DFT results

| crystal | space group | system | measured | functional | density of states within about 0.2 eV of the Fermi level [states/eV per atom] | spin polarisation near the Fermi level [%] | largest spin moment on one atom [μB] | energy relative to the unstrained cell [meV/atom] | uniaxial stress, positive in tension [GPa] |
|---|---|---|---|---|---|---|---|---|---|
| tetragonal FeGe$_2$ | I4/mcm | uniaxial [001] strain of +0.75% | unstrained FeGe2 (I4/mcm): ordered moment 1.2 μB (for Fe) | r2SCAN | 0.402 | -8.91 | 1.980 | 0.624 | 1.839 |